We ran GGA-PBEsol on the (0001) surface of Te (space group P3121) (6.0 Å film) and found that its computed bandgap energy is 0.51 eV. When bulk Te (P3121) is measured, the band gap is 0.33 eV (0 K). We ran HSE06@PBE on a (10-10)-oriented surface of ClHLi₂ (space group R-3m, No. 166) (3.8 Å thick film) and found that its conduction band minimum below the vacuum level is 1.99 eV. When the (100) surface of Y2Pd2Pb (space group P4/mbm) (7.7 Å film) is calculated with r²SCAN, the work function Φ is 3.18 eV. When a neutral N-site vacancy in willemite-II silicon nitride (Si-rich environment, 28 atoms per supercell) is calculated with PET-OMat-S (machine-learned potential), the defect formation energy is 2.67 eV. We ran GGA-PBEsol on substitutional Fe on the Co site (site 1 of 2) in cobalt nickel silicide (Co₃NiSi₈) (space group Cmmm, No. 65) (1 of 6 replaced) and found that its DOS near EF (about ±0.4 eV) is 0.325 states/eV per atom. We ran r²SCAN on the (110) surface of Li (space group Im-3m) (7.3 Å film) and found that its work function Φ is 3.34 eV. Experiment gives Li (Im-3m) a work function of 2.9 eV. We ran HSE on potassium magnesium arsenide (KMgAs) (space group P4/nmm, No. 129) and found that its computed bandgap energy is 2.03 eV. When a (0001)-oriented surface of corundum-type gallium(III) oxide (9.1 Å thick film) is calculated with rSCAN, the conduction band minimum below the vacuum level is 4.07 eV. Experiment gives Ga2O3 (β) an electron affinity of 4 eV (bulk). When AlAs₂Ga₃N₂ (space group Fmm2, No. 42) is calculated with revPBE+D3(BJ), the mixing enthalpy with respect to P-4m2 Ga₂NAs and P-4m2 Al₂NAs is -3.106 meV atom⁻¹. When a sheet of LuNbSe6 (space group Pm) (1 layer) is calculated with PBE+D3(BJ) (remark: doubtful), the DOS near EF (about ±0.2 eV) is 0.223 states/eV per atom. When a (11-20)-oriented surface of cobalt nickel silicide (CoNiSi₄) (space group R-3m, No. 166) (7.5 Å thick film) is calculated with MACE-MPA-0 (machine-learned potential), the surface formation energy is 1.38 J/m^2. When ordered Ta₀.₂₅Nb₀.₇₅N (space group C2, No. 5) is calculated with PET-OMAD-S (machine-learned potential), the volume per atom is 10.7 Å^3/atom. We ran PBE+D3(BJ) on an atomically thin sheet of MoSSe (space group Cm, No. 8) (1 ML) and found that its mean nearest-neighbour (NN) spacing is 2.441 Å, its height difference Δz between the highest and lowest atoms is 3.433 Å, its unit-cell parameter a is 3.216 Å and its cell parameter along the b axis is 16.69 Å. When substitutional Al on the Hg site in defect chalcopyrite mercury thiogallate (space group I-4, No. 82) (1 of 5 replaced) is calculated with GGA-PBE, the ΔE_sub is -0.93 eV. We ran PBE+D3(BJ) on S₂Se₂VZr (space group Pm, No. 6) and found that its DOS near EF (about ±0.2 eV) is 0.482 states/eV per atom, its spin polarization P close to the Fermi level is 73.19 % and its highest spin moment of any atom is 1.101 μB. We ran GGA-PBEsol on manganese iron germanide (MnFeGe₂) (space group P2₁, No. 4) and found that its net magnetization is 0.75 μB/atom. When the (11-20) surface of anti-CdI2-type Ti2O (space group P-3m1) (5.9 Å film) is calculated with GGA-PBE (remark: doubtful: it includes the strain energy of another functional's geometry), the surface formation energy is 2.29 J/m^2. When indium aluminum nitride (InAl₂N₃) (space group Cmc2₁, No. 36) is calculated with MACE-MPA-0 (machine-learned potential), the heat of formation is -0.92 eV/atom. When a (001)-oriented surface of zirconium titanium nitride (ZrTi₂N₃) (space group Immm, No. 71) (13.9 Å thick film) is calculated with GGA-PBEsol (remark: doubtful: it includes the strain energy of another functional's geometry), the surface formation energy is 3.11 J/m^2. We ran GGA-PBE on ScAlO₃ (scandium aluminate) (space group C2/m, No. 12) and found that its unit-cell parameter a is 11.04 Å, its cell parameter along the b axis is 3.023 Å, its lattice parameter c is 6.636 Å, its mass density is 3.733 g cm⁻³, its mean nearest-neighbour (NN) spacing is 1.928 Å and its lattice parameter β (conventional cell) is 105.4 degrees. Experimentally, ScAlO3 (perovskite, Pnma) has a density of 4.28 g/cm³. We ran DFT-LDA on a (11-20)-oriented surface of ordered Cd₀.₅Hg₀.₅Te (space group P3m1, No. 156) (4.6 Å thick film) and found that its IP is 5.56 eV. When a (010)-oriented surface of C₃Ge₂Sn (space group Imm2, No. 44) (H-passivated thin film, t = 20.0 Å) is calculated with r²SCAN, the computed bandgap energy is 1.80 eV. When the (11-20) surface of MgInAlO4 (space group R3m) (6.6 Å film) is calculated with r²SCAN, the computed bandgap energy is 2.44 eV. When the (001) surface of rock-salt HfN (space group Fm-3m) (4.5 Å film) is calculated with GGA-PBEsol, the DOS near EF (about ±0.2 eV) is 0.473 states/eV per atom. When Zr3TaC4 (space group R-3m) is calculated with SCAN, the DOS near EF (about ±0.4 eV) is 0.212 states/eV per atom. We ran GGA-PBE on neutral H in an interstitial position in hafnium tantalum carbide (HfTa₃C₄) (space group R-3m, No. 166) (biaxially strained by +3% in the (111) plane, supercell of 32 atoms, pure-element chemical potentials) and found that its defect formation energy is 1.41 eV. We ran GGA-PBE on the (11-20) surface of GaAl3N3P (space group P3m1) (6.6 Å film) and found that its conduction band minimum below the vacuum level is 3.47 eV. When KNaPt₄S₃Se₃ (space group Cm, No. 8) is calculated with GGA-PBE (remark: doubtful), the hole eff. mass (directional harmonic avg.) is 1.274 m_e. When titanium niobium silicide (TiNbSi₄) (space group F222, No. 22) is calculated with GGA-PBE, the volume per atom is 14.5 Å^3/atom. When the (010) surface of AuCu4Al5 (space group Cm) (6.2 Å film) is calculated with r²SCAN, the mean nearest-neighbour (NN) spacing is 2.492 Å, the geometric slab thickness excluding atomic radii is 4.347 Å and the minimum atomic pair distance r_min is 2.405 Å. We ran r2SCAN+D3(BJ) on Ge₂HfO₈Zr (space group Pm, No. 6) (remark: doubtful) and found that its hole eff. mass (directional harmonic avg.) is 2.259 m_e. When an atomically thin sheet of Bi₂SeTe₂ (space group R3m, No. 160) (2L) is calculated with PBE+D3(BJ), the computed smallest valence-to-conduction band gap at the same k-point is 0.581 eV. Measurements on bulk Bi2SeTe2 (kawazulite, rhombohedral tetradymite-type, R-3m) find a band gap of 0.3 eV (single crystal, 295 K, infrared reflectance with Kramers-Kronig analysis).